Crystal, Symmetry, System, experiment, Theory, Result
ordered Si0.5Ge0.5, R-3m, +2% biaxial strain in the (10-10) plane, -, DFT (PBE), a-axis length 3.961 Å; c lattice constant 19.84 Å; crystallographic density Dx 3.671 g/cm3; average nearest-neighbour interatomic distance 2.437 Å; shortest center-to-vertex distance in the Ge coordination polyhedron 2.462 Å; longest center-to-vertex distance in the Ge coordination polyhedron 2.480 Å
aluminum(III) oxide, R3m, -, Al2O3 (phase not stated): density 3.97 g/cm³ (fibre), DFT (PBE), a-axis length 3.035 Å; c lattice constant 17.50 Å; crystallographic density Dx 3.639 g/cm3; average nearest-neighbour interatomic distance 1.883 Å
RbCaBr2I, Pmma, -2.4% uniaxial strain along [001], -, DFT (PBE), a-axis length 8.570 Å; lattice parameter b 5.716 Å; c lattice constant 8.290 Å; crystallographic density Dx 3.372 g/cm3; average nearest-neighbour interatomic distance 3.076 Å; shortest center-to-vertex distance in the Rb coordination polyhedron 3.689 Å
Mn5Fe5B4Si2, Cm, -, -, DFT (PBEsol), a-axis length 7.762 Å; lattice parameter b 10.12 Å; c lattice constant 5.488 Å; crystallographic density Dx 7.114 g/cm3; average nearest-neighbour interatomic distance 2.090 Å; angle β between the conventional lattice vectors a and c 135.0 degrees
Ba2MnSn2O7, P-421m, -, -, PBE+U, a-axis length 8.844 Å; c lattice constant 5.880 Å
MgScGaO4, R3m, +1.6% biaxial strain in the (0001) plane, -, DFT (PBEsol), a-axis length 3.352 Å; c lattice constant 24.66 Å; crystallographic density Dx 4.214 g/cm3; average nearest-neighbour interatomic distance 1.977 Å; shortest center-to-vertex distance in the Ga coordination polyhedron 1.910 Å; longest center-to-vertex distance in the Ga coordination polyhedron 1.955 Å
NdNi5Hg, Pnma, -, -, DFT (PBE), a-axis length 8.207 Å; lattice parameter b 4.882 Å; c lattice constant 10.37 Å
MnMoAs2Cl2, Cm, -, -, rev-vdW-DF2, a-axis length 11.66 Å; lattice parameter b 3.295 Å; c lattice constant 6.066 Å; crystallographic density Dx 5.301 g/cm3; average nearest-neighbour interatomic distance 2.439 Å; angle β between the conventional lattice vectors a and c 91.84 degrees
Pd2Si, P-62m, +2.4% uniaxial strain along [1-100], "unstrained Pd2Si (Fe2P type, P-62m): a = 6.493 Å; unstrained Pd2Si (P-62m): density 9.6 g/cm³", DFT (r2SCAN), a-axis length 6.583 Å; c lattice constant 3.456 Å; crystallographic density Dx 9.391 g/cm3; average nearest-neighbour interatomic distance 2.467 Å; shortest center-to-vertex distance in the Pd coordination polyhedron 2.408 Å; longest center-to-vertex distance in the Pd coordination polyhedron 2.855 Å
Hf3Ru2CoAs3, Amm2, +0.75% biaxial strain in the (001) plane, -, DFT (PBE), a-axis length 3.942 Å; lattice parameter b 11.46 Å; c lattice constant 6.382 Å; crystallographic density Dx 11.77 g/cm3; average nearest-neighbour interatomic distance 2.543 Å; shortest center-to-vertex distance in the Ru coordination polyhedron 2.515 Å
TiRuNi2Si8, P2/m, at 2 GPa, -, DFT (r2SCAN), a-axis length 6.230 Å; lattice parameter b 3.752 Å; c lattice constant 7.475 Å; crystallographic density Dx 4.835 g/cm3; average nearest-neighbour interatomic distance 2.331 Å; shortest center-to-vertex distance in the Ru coordination polyhedron 2.470 Å
wurtzite gallium monophosphide, P63mc, -, "GaP (P63mc): a = 3.839, c = 6.34 Å (nanostructure, powder X-ray diffraction); GaP (zinc blende, F-43m): density 4.138 g/cm³", DFT (PBE), a-axis length 3.880 Å; c lattice constant 6.394 Å; crystallographic density Dx 4.012 g/cm3; average nearest-neighbour interatomic distance 2.381 Å; shortest center-to-vertex distance in the P coordination polyhedron 2.381 Å; longest center-to-vertex distance in the P coordination polyhedron 2.392 Å
PbAl2TiO6, R32, -, -, DFT (PBE), a-axis length 5.276 Å; c lattice constant 13.25 Å; crystallographic density Dx 6.317 g/cm3; average nearest-neighbour interatomic distance 1.926 Å
Cd3SnTe4, P4/mmm, -, -, DFT (r2SCAN), a-axis length 4.365 Å; c lattice constant 12.22 Å; crystallographic density Dx 6.892 g/cm3; average nearest-neighbour interatomic distance 3.031 Å
Mn6Cu2CO, P4/mmm, -, -, DFT (PBE), a-axis length 3.923 Å; c lattice constant 7.860 Å; crystallographic density Dx 6.655 g/cm3; average nearest-neighbour interatomic distance 2.109 Å
In2Ga3Al3N8, Cm, +1% uniaxial strain along [001], -, DFT (PBE), a-axis length 21.93 Å; lattice parameter b 3.253 Å; c lattice constant 5.754 Å; crystallographic density Dx 5.289 g/cm3; average nearest-neighbour interatomic distance 1.950 Å; shortest center-to-vertex distance in the In coordination polyhedron 2.107 Å